W15NiRu48 (space group Fmm2) by DFT-r2SCAN => bulk modulus 331 GPa
Ca3MoO6 (space group P21/c) by r2SCAN+rVV10 => bulk modulus 134 GPa
BiInTa2O8 (space group P2/c) by DFT-r2SCAN => bulk modulus 163 GPa
LiNbF6 (lithium hexafluoroniobate) (space group R-3) by r2SCAN+rVV10 => bulk modulus 21 GPa
Mn4Sb3Te (space group P-6m2) by DFT-r2SCAN => bulk modulus 54 GPa
Ba3NiTa2O9 (barium nickel tantalate) (space group P-3m1) by DFT-r2SCAN => bulk modulus 154 GPa
SrTiGeO5 (space group P21/c) by DFT-r2SCAN => bulk modulus 115 GPa
Rb2(OH)Br (space group P21/m) by r2SCAN+rVV10 => bulk modulus 18 GPa
La4ScTe5 (space group R-3m) by DFT-r2SCAN => bulk modulus 59 GPa
NbBO4 (space group I41/amd) by DFT-r2SCAN => bulk modulus 279 GPa
Y12Ni6Ag (space group Im-3) by DFT-r2SCAN => bulk modulus 55 GPa
Ag8Sn3VTe4S8 (space group Fmm2) by r2SCAN+rVV10 => bulk modulus 52 GPa
VReO4 (space group C2/m) by DFT-r2SCAN => bulk modulus 260 GPa
Sc3OsC4 (space group Immm) by DFT-PBEsol => bulk modulus 206 GPa
orthorhombic perovskite scandium orthoaluminate by DFT-r2SCAN => bulk modulus 229 GPa; vs expt.: bulk modulus 218 GPa (isothermal equation of state from diffraction to 5.2 GPa)
brownmillerite barium indium oxide by r2SCAN+rVV10 => bulk modulus 107 GPa